DFT results

Compound, Space group, System, Theory, Remark, Volume [Å³/atom], measured
ScAl2In3Se6, #8, -, MACE-MPA-0 (machine-learned potential), -, 24.8, -
TaNbMoSi6, P2, -, PET-MAD-S 1.6 (machine-learned potential), -, 14.0, -
CsCl-type CoSi, #221, -, DFT (PBEsol), -, 10.4, -
HfNb3Ga2N2, #156, -, DFT (PBEsol), -, 14.2, -
Bi2S2Te, #139, -, DFT (r2SCAN), -, 27.9, -
ZnAl2O4 spinel, -, uniaxial [110] strain of -0.75%, mBEEF, -, 9.4, unstrained ZnAl2O4 (Fd-3m): volume = 9.44 Å³/atom (diffraction)
SeS2, #5, -, rev-vdW-DF2, doubtful: it relaxed to a cell whose proportions differ from the given one's by over 8%, 23.9, -
RbYRuH6, #216, -, revTPSS, -, 11.3, -
LuNi2B2C, #139, uniaxial [001] strain of +0.5%, SCAN+rVV10, -, 10.3, -
Ga2PSb, #122, -, DFT (LDA), -, 23.4, -
Co3IrNi, #8, -, hybrid DFT (HSE06), -, 12.4, -
LaAg2Al, #225, -, hybrid DFT (HSE06), -, 22.3, -
La2NiSi, #160, -, AM05, -, 21.5, -
HgMg3Te2Se2, #38, -, DFT (r2SCAN), -, 30.5, -
In4Te3, #166, -, HSEsol, -, 29.3, In4Te3 (Pnnm): volume = 31.62 Å³/atom (diffraction)
K2AuH, #166, -, hybrid DFT (HSE06), -, 30.7, -